Computed values

TiNb2CN2 (P-3m1); DFT-PBEsol; formation energy: -1.25 eV per atom
cubic Hf3As4 (I-43d, No. 220); MS1; density of states within about 0.4 eV of the Fermi energy: 0.191 states/eV per atom
rhombohedral SnMgCl6 (R-3, No. 148); PET-MAD-S 1.6 (machine-learned potential) (remark: without LO-TO splitting); highest Γ-point phonon frequency: 311 cm^-1
monoclinic Y6CN2O3 (C2/m, No. 12); BLYP; mean atomic volume: 15.3 A^3/atom
trigonal Mg7CaO8 (P3m1, No. 156); optB88-vdW; formation energy: -2.97 eV per atom
tetragonal ZnMoNbTi (P4mm, No. 99), under uniaxial strain of -1% in the [001] direction; PET-OMat-S (machine-learned potential) (remark: without LO-TO splitting); highest Γ-point phonon frequency: 261 cm^-1
ζ′-SnAu5; hybrid DFT (HSE06); density of states within about 0.4 eV of the Fermi energy: 0.229 states/eV per atom
tiemannite (HgSe), (110)-plane biaxial strain: +2%; DFT-PBEsol (remark: without LO-TO splitting); highest Γ-point phonon frequency: 121 cm^-1 [observed: unstrained HgSe (F-43m): highest zone-centre phonon = 133 cm⁻¹ (90 K, Raman scattering)]
monoclinic Lu3LaN2Se2F2 (Cm, No. 8), (010)-plane biaxial strain: +1%; DD-r2SCANH+SOC; theoretical E_g: 2.90 eV
rock-salt CaTe (Fm-3m, No. 225), -3.6% equibiaxial strain in (001), other strain components zero; GLLB-SC; theoretical minimum direct energy gap: 3.640 eV
trigonal Sn2HfO6 (P-31m, No. 162), under uniaxial strain of +1.2% in the [0001] direction; LC-ωPBE; mean atomic volume: 12.0 A^3/atom
monoclinic RbCsHOBr (Cm, No. 8); DFT-PBEsol; bulk modulus B: 14 GPa
hexagonal Ru3Hf3BP2 (P-62m, No. 189); hybrid DFT (HSE06) (remark: doubtful: it includes the strain energy of another functional's geometry); formation energy: -1.14 eV per atom
Ga3AlP4 (Cm); hybrid DFT (HSE06); theoretical E_g: 1.41 eV
monoclinic GaSeF (P2_1/m, No. 11); SCAN; directionally averaged hole effective mass (harmonic mean): 2.040 mₑ
MnSnAl (P42/mmc), on the lattice of MnGaAl; DFT-PBEsol; mean distance to the closest neighbouring atom: 2.475 Å; average of the 6 shortest interatomic distances from the Sn site: 2.523 Å
tetragonal Al3Co2Mn (P4/mmm, No. 123); PET-OMat-S (machine-learned potential); formation energy: -0.50 eV per atom
rhombohedral Zn3Ge5 (R-3m, No. 166); DFT-PBEsol; mean atomic volume: 17.7 A^3/atom
Pd3Pt3GeSi2 (P-6); DFT-PBEsol (remark: without LO-TO splitting); highest Γ-point phonon frequency: 367 cm^-1
trigonal VTe2 (P-3m1, No. 164); rVV10; mean atomic volume: 26.6 A^3/atom [observed: VTe2 (C2/m): volume = 24.47 Å³/atom (diffraction)]
rhombohedral Hf3CN (R3m, No. 160); HISS; density of states within about 0.2 eV of the Fermi energy: 0.346 states/eV per atom
orthorhombic Ga4S4TeSe (Imm2, No. 44); DFT (LDA); θ_D^el: 258.8 K
cubic AgNa3F3Br (Pm-3m, No. 221); DFT (r2SCAN); volumetric mass density: 3.834 g/cm^3; mean distance to the closest neighbouring atom: 2.571 Å; unit-cell edge length a: 5.141 Å; average of the 6 shortest interatomic distances from the F site: 2.571 Å
orthorhombic MoW2TaSi8 (Cmmm, No. 65); PET-OMat-S (machine-learned potential) (remark: without LO-TO splitting); highest Γ-point phonon frequency: 417 cm^-1